Simulation summary

DFT-PBEsol gives Al4NAs3 [Amm2, orthorhombic] (+0.5% isotropic strain within the (001) plane) an energy relative to the unstrained cell of 0.275 meV/atom and a mean in-plane stress, positive in tension of 0.442 GPa. vdW-DF2 gives Nb6Pt3Cu2Ni [C2/m] an energy of formation of -0.32 eV/atom. DFT-HSE06 gives LaLuZrGa2 [I-4m2, tetragonal] (P = 2 GPa) a volume of 24.5 Å³/atom. DFT-r2SCAN predicts that magnesium acetylide (MgC2) [P42/mnm, tetragonal] has a volume of 12.7 Å³/atom. PET-OMat-S (machine-learned potential) gives Fe3CoNi2Zn2N2 [Fmmm, orthorhombic] a shear modulus (Hill average) of 77.67 GPa, a Young's modulus (Hill average) of 199.5 GPa, a highest zone-centre vibration of the computed cell of 690.7 cm⁻¹, a Poisson's ratio (Hill average) of 0.285, a longitudinal speed of sound in a polycrystal of 5.778 km/s and a transverse speed of sound in a polycrystal of 3.171 km/s. DFT-HSE06 gives Mo2Pt3Ni [P-6m2, hexagonal] (remark: doubtful: the cells may be in different spin or electronic states, so their differences needn't come from the stated change; without LO-TO splitting) a top optical phonon of 241 cm-1. DFT-PBEsol predicts that BiInS3 [R-3, rhombohedral] has a static permittivity of 30.5. DFT-PBEsol predicts that RbTlSe [R3m, rhombohedral] has an elastic Debye temperature of 113.2 K. DFT-PBEsol gives AuIn [Pm-3m] a density of states within about 0.2 eV of the Fermi level of 0.426 states/eV per atom and a mean Fermi velocity of 11.11 10⁵ m/s. rVV10 gives Sb4Se4TeS [P2/m, monoclinic] a calculated band gap of 0.00 eV. DFT-r2SCAN gives TiZrW2Si2 [I4mm, tetragonal] a lowest optical phonon at the zone centre (negative if imaginary) of 137.8 cm⁻¹. HSE06+BSE predicts that ordered LiCl0.5Br0.5 [P-4m2, tetragonal] has a binding energy of the lowest direct exciton of 0.841 eV, an energy of the lowest bright exciton of 5.475 eV and a refractive index at 589 nm with excitons of 1.819. DFT-HSE06 predicts that ZnLaScCd [F-43m, cubic] has a density of states within about 0.2 eV of the Fermi level of 0.840 states/eV per atom and a mean Fermi velocity of 3.803 10⁵ m/s. DFT-r2SCAN predicts that InAl5AsSb5 [P3m1, trigonal] has a calculated smallest direct gap of 0.857 eV. RPA@r2SCAN gives MoVSe4 [P-6m2, hexagonal] an energy of formation of -0.76 eV/atom. MN12-SX predicts that MgZn2S3 [P31m, trigonal] has a calculated band gap of 3.50 eV. DFT-r2SCAN gives Be2CdHgSe4 [I-4, tetragonal] a hole mass (harmonic mean over directions) of 0.384 m_e. PET-OMAD-S (machine-learned potential) predicts that SrInZn2Ga [Imm2, orthorhombic] has a volume of 21.2 Å³/atom. DFT-PBEsol gives ScInSe3 [P21/m] a density of 4.939 g/cm³, a mean distance to the nearest neighbour of 2.579 Å, a lattice constant a of 6.779 Å, a lattice constant b of 3.973 Å, a lattice constant c of 10.35 Å and a β of the conventional cell of 106.9 °. DFT (LDA) predicts that Nb5Cu [Cmmm, orthorhombic] has a density of states within about 0.2 eV of the Fermi level of 1.087 states/eV per atom. AM05 gives CaWO4 [I41/a] a volume of 13.0 Å³/atom. In the lab, it shows a volume of 13.03 Å³/atom (diffraction). PET-OMat-S (machine-learned potential) predicts that BaPt3Cu2 [P6/mmm] has a shear modulus (Hill average) of 51.07 GPa, a Young's modulus (Hill average) of 133.9 GPa, an elastic constant C11 of 180.9 GPa, an elastic constant C12 of 83.15 GPa, an elastic constant C13 of 84.08 GPa and an elastic constant C33 of 202.3 GPa. DFT-HSE06 predicts that LaHfNi2 [Amm2, orthorhombic] has a density of states within about 0.2 eV of the Fermi level of 0.585 states/eV per atom and a mean Fermi velocity of 4.500 10⁵ m/s. WC predicts that HfNi2Si2 [I4/mmm, tetragonal] (P = 10 GPa) has a density of states within about 0.2 eV of the Fermi level of 0.529 states/eV per atom. OFR2 predicts that WAl5 [R32, rhombohedral] (+1.2% axial strain in the [1-100] direction) has a density of states within about 0.2 eV of the Fermi level of 0.260 states/eV per atom, an energy relative to the unstrained cell of 1.204 meV/atom and a uniaxial stress, positive in tension of 2.287 GPa. r2SCAN+D3(BJ)-ATM predicts that K5RbOTe2 [I4mm] has a mean electronic relative permittivity of 3.827 and a long-wavelength refractive index (mean over directions) of 1.956. r2SCAN+SOC gives LaAu2Pt3 [Cmmm, orthorhombic] a calculated band gap of 0.00 eV. rVV10 gives IBr3Cl4 [Pm, monoclinic] an energy of formation of -0.37 eV/atom. DFT-r2SCAN predicts that ordered In0.5Ga0.5N [Cm, monoclinic] has a density of 6.596 g/cm³, a mean distance to the nearest neighbour of 2.001 Å, a lattice constant a of 12.34 Å, a lattice constant b of 3.352 Å, a lattice constant c of 5.851 Å and a β of the conventional cell of 117.8 °. r2SCAN+SOC predicts that Na3Ir3SeS5 [Cm] has a volume of 18.2 Å³/atom. DFT-PBEsol gives MgPb3Sn2Se6 [P3m1, trigonal] (under +3.6% shear between [11-20] and [1-100]) (remark: without LO-TO splitting) a top optical phonon of 237 cm-1. DFT-HSE06 gives K2LuInO4 [P2/m, monoclinic] a calculated smallest direct gap of 4.181 eV.